We ran r²SCAN on tetragonal La2SbO2 [I4/mmm, no. 139] and found that its formation enthalpy is -2.95 eV per atom.
Measurements on IrSi (Pnma) find a volume of 13.99 Å³/atom (diffraction). When MnP-type iridium monosilicide is calculated with r²SCAN, the volume is 14.1 Å^3/atom.